Computed values

compound  symmetry  system  method  remark  result  lab value
(100)-oriented Au4Ti surface  #87  12.9 Å film  r2SCAN meta-GGA  -  work function 5.0 eV  -
Al3B2P4As  #8  -  HISS+SOC  doubtful  hole mass (harmonic mean over directions) 0.345 m_e  -
α-trizinc divanadate  -  Cu substituting for vanadium (Cu(V)), 1 in 4  r2SCAN meta-GGA  -  net spin moment of the cell 4 μB; largest spin moment on one atom 1.030 μB  -
PdRb2H4  #136  -  mBEEF  -  volume 22 Å³ per atom  volume 20.60 Å³/atom (diffraction)
nickel diantimonide  #205  neutral B at an interstitial site (B(i)), 24-atom cell  r2SCAN meta-GGA  -  largest shift of a host atom 0.266 Å  -
La2Rh4AgSb3  P-4m2  -  DFT (PBEsol)  doubtful: the average over energy may be far from the value at the Fermi level itself, and can even change the other way  density of states within about 0.4 eV of the Fermi level 0.618 states/eV per atom  -
AgPd4La2Si3  #115  Li substituting for Pd (Li(Pd)) (site 2 of 3), 1 in 16  DFT (PBEsol)  -  substitution energy 1.2 eV  -
delafossite ScCuO2  R-3m  Pb substituting for Sc, 1 in 13  MN15  doubtful  calculated widest gap near the Fermi level 2.844 eV; calculated gap between filled and empty levels 2.844 eV  undoped ScCuO2 (3-layer polytype, R-3m): optical gap 3.88 eV (powder, UV-vis absorption spectra)
FePSe  #14  Si substituting for P (Si(P)), 1 in 12  PET-MAD-S 1.6 (machine-learned potential)  -  substitution energy 0.7 eV  -
(110)-oriented PtFeSc2 surface  #123  4.5 Å film  mBEEF  -  work function 3.2 eV  -
(11-20)-oriented Ga2InBAs4 surface  #160  9.8 Å film  HSE06 hybrid DFT  -  calculated smallest direct gap 1.224 eV  -
Ta3Nb2  I4/mmm  Sc substituting for Ta (next to 4 Nb and 4 Ta), 1 in 15  HSE06 hybrid DFT  -  density of states within about 0.4 eV of the Fermi level 1.085 states/eV per atom  -